PBEsol predicts that orthorhombic La2TiO5 has a volume of 15.1 Å³ per atom. In the lab, it shows a volume of 15.32 Å³/atom (diffraction).